{"formula": "oxammite (C2H10N2O5)", "lab value": "volume 8.26 Å³/atom (diffraction)", "xc": "rVV10", "volume [Å³ per atom]": 8}
{"formula": "C5H5BrClN", "sg": "Pca2_1, No. 29", "xc": "rVV10", "remark": "doubtful", "hole mass (harmonic mean over directions) [m_e]": 4.278}
{"formula": "ordered Cd0.75Hg0.25Te", "sg": "Pm-3m, No. 221", "xc": "DFT (PBEsol)", "volume [Å³ per atom]": 27}
{"formula": "ordered Cs0.5Rb1.5PCl5", "sg": "Pmm2, No. 25", "xc": "DD-PBE0", "calculated band gap [eV]": 5.3}
{"formula": "Ni2MoS2Se4", "sg": "P3m1", "xc": "rVV10", "reflectance at 589 nm [%]": 42.91, "refractive index at 589 nm": 3.377, "extinction coefficient at 589 nm": 2.122, "refractive index at 193 nm": 1.569, "extinction coefficient at 193 nm": 1.462}
{"formula": "MgGe6", "sg": "Cmcm", "xc": "PET-OMat-S (machine-learned potential)", "remark": "without LO-TO splitting", "top optical phonon [cm⁻¹]": 261}
{"formula": "Zr2WTi2C5", "sg": "R3m", "case": "+2% uniaxial strain along [0001]", "xc": "DFT (PBEsol)", "density of states within about 0.2 eV of the Fermi level [states/eV per atom]": 0.238, "energy relative to the unstrained cell [meV/atom]": 5.636, "uniaxial stress, positive in tension [GPa]": 8.317}
{"formula": "K2FeO2F4", "sg": "C2/m", "xc": "r2SCAN meta-GGA", "remark": "doubtful: two programs disagree under PBEsol", "hole mass (harmonic mean over directions) [m_e]": 6.214}
{"formula": "ordered ZnTe0.4S0.2Se0.4", "sg": "P1, No. 1", "case": "P1 order with 61% unlike pairs", "xc": "HSE06 hybrid DFT", "energy of formation [eV per atom]": -0.8}
{"formula": "NiNb2O6 (nickel niobate)", "sg": "Cmmm, No. 65", "xc": "DFT (PBEsol)", "remark": "not the ground state", "net moment [μB per atom]": 0.2}
{"formula": "FeGa5", "sg": "I4/mcm", "xc": "DFT (PBEsol)", "bulk modulus [GPa]": 91}
{"formula": "KAc2OsSe6", "sg": "Fm-3m", "xc": "DFT (PBEsol)", "net moment [μB per atom]": 0.1}
{"formula": "PtAgRu6", "sg": "P2/m, No. 10", "xc": "MACE-MPA-0 (machine-learned potential)", "shear modulus (Hill average) [GPa]": 134.9, "Young's modulus (Hill average) [GPa]": 342.9, "Poisson's ratio (Hill average)": 0.271, "longitudinal speed of sound in a polycrystal [km/s]": 5.737, "transverse speed of sound in a polycrystal [km/s]": 3.218, "elastic Debye temperature [K]": 437.4}
{"formula": "Hf2Ti2C3", "sg": "C2/m, No. 12", "xc": "SOGGA", "volume [Å³ per atom]": 13}
{"formula": "TiMo3Se5Te3", "sg": "Cm, No. 8", "case": "+1.5% biaxial strain in the (100) plane", "xc": "rev-vdW-DF2", "density of states within about 0.4 eV of the Fermi level [states/eV per atom]": 0.407, "energy relative to the unstrained cell [meV/atom]": 4.421, "mean in-plane stress, positive in tension [GPa]": 2.102}
{"formula": "YPo", "sg": "Fm-3m", "lab value": "volume 30.53 Å³/atom (diffraction)", "xc": "r2SCAN meta-GGA", "volume [Å³ per atom]": 32}
{"formula": "CaLaAlSn", "sg": "Amm2, No. 38", "xc": "PET-MAD-S 1.6 (machine-learned potential)", "bulk modulus [GPa]": 49}
{"formula": "BeZnPb2As4", "sg": "I-42m, No. 121", "xc": "HSE06 hybrid DFT", "density of states within about 0.2 eV of the Fermi level [states/eV per atom]": 0.025}
{"formula": "TaSe5", "sg": "Cmcm, No. 63", "case": "+1% biaxial strain in the (100) plane", "xc": "mBEEF", "calculated band gap [eV]": 0.0}
{"formula": "ordered Mg0.5Zn0.5MoN2", "sg": "P-3m1, No. 164", "xc": "PET-OMat-S (machine-learned potential)", "shear modulus (Hill average) [GPa]": 119.4, "Young's modulus (Hill average) [GPa]": 308.4, "elastic constant C11 [GPa]": 492.2, "elastic constant C12 [GPa]": 158.7, "elastic constant C13 [GPa]": 87.24, "elastic constant C33 [GPa]": 569.5}
{"formula": "ReCo2Ge", "sg": "Fm-3m, No. 225", "case": "on the lattice of MnCo2Ge", "xc": "SCAN", "density of states within about 0.2 eV of the Fermi level [states/eV per atom]": 0.579, "mean Fermi velocity [10⁵ m/s]": 3.770, "spin polarisation near the Fermi level [%]": 0.51, "largest spin moment on one atom [μB]": 1.606}
{"formula": "Nb5Ag2", "sg": "I4/mmm", "case": "-2.4% biaxial strain in the (110) plane", "xc": "r2SCAN meta-GGA", "calculated band gap [eV]": 0.0}
{"formula": "C16H10HgN4O2", "sg": "P-1", "case": "at 4 GPa", "xc": "PBEsol+D3(BJ)", "calculated band gap [eV]": 1.4}
{"formula": "ZnNiN", "sg": "P4/mmm, No. 123", "case": "on the lattice of MgNiN", "xc": "r2SCAN meta-GGA", "remark": "doubtful: the average over energy may be far from the value at the Fermi level itself, and can even change the other way", "density of states within about 0.2 eV of the Fermi level [states/eV per atom]": 0.483}